First-principles data

1. PbZn3S3Te (space group P3m1): r2SCAN0 computed lowest direct band-gap energy E_dir 2.386 eV
2. LuO4Ta (space group Cmc2_1): HSE06 computed lowest direct band-gap energy E_dir 5.409 eV
3. ordered Sc0.25In0.5Ga0.25N (space group P3m1): TPSSh computed lowest direct band-gap energy E_dir 1.482 eV
4. As10Cu4Sn (space group R3m): HSE06 computed lowest direct band-gap energy E_dir 0.935 eV
5. Sr2STe (space group P4/mmm), on the lattice of Ba2STe: HSE06 computed lowest direct band-gap energy E_dir 3.075 eV
6. CuGaO6Sn2 (space group R3): HSEsol+SOC (remark: doubtful) computed lowest direct band-gap energy E_dir 0.604 eV
7. ordered K0.5Na0.5BaBr3 (space group R3), (0001)-plane biaxial strain: -1.5%: rev-vdW-DF2 computed lowest direct band-gap energy E_dir 4.350 eV
8. ordered Cd0.25Zn0.75Se0.75Te0.25 (space group Cm), under uniaxial strain of -3% in the [001] direction: HSE06 computed lowest direct band-gap energy E_dir 1.401 eV, ΔE vs. the undeformed cell 4.361 meV atom⁻¹, uniaxial tensile stress (negative in compression) -1.764 GPa
9. As4B4InN (space group R3m), (10-10)-plane biaxial strain: -1.2%: HSE06 computed lowest direct band-gap energy E_dir 1.058 eV, ΔE vs. the undeformed cell 4.465 meV atom⁻¹, mean in-plane normal stress in the tension-positive convention -4.324 GPa
10. SiSn (space group Pnnm): GW (G₀W₀@HSE06) computed lowest direct band-gap energy E_dir 0.815 eV
11. Al2BGaP4 (space group Pmm2), at 1.5 gigapascals: RS-DDH computed lowest direct band-gap energy E_dir 1.556 eV
12. ScVO4 (space group Cmcm): HSE06 computed lowest direct band-gap energy E_dir 4.717 eV, Hill-averaged shear modulus GH 51.77 GPa, aggregate Young's modulus Y (VRH) 131.1 GPa, Hill-averaged Poisson ratio 0.266, longitudinal sound velocity vl (polycrystalline) 6.925 km s⁻¹, speed of sound (shear waves, polycrystal) 3.909 km s⁻¹ [experiment: ScVO4 (I41/amd): optical gap 3.49 eV (77 K, lowest band of the luminescence excitation spectrum)]
13. Al2GaN3 (space group P3m1): TASK computed lowest direct band-gap energy E_dir 4.316 eV [experiment: Al2GaN3 (alloy, P63mc): band gap 4.87 eV (film, optical transmittance and reflectance)]
14. MgSe2TeZn2 (space group Cm): HSE06 computed lowest direct band-gap energy E_dir 2.416 eV
15. AlCOSc (space group P6_3mc): evGW0@r2SCAN computed lowest direct band-gap energy E_dir 3.925 eV
16. InAl3As2Sb2 (space group R3m): HSE06 computed lowest direct band-gap energy E_dir 1.086 eV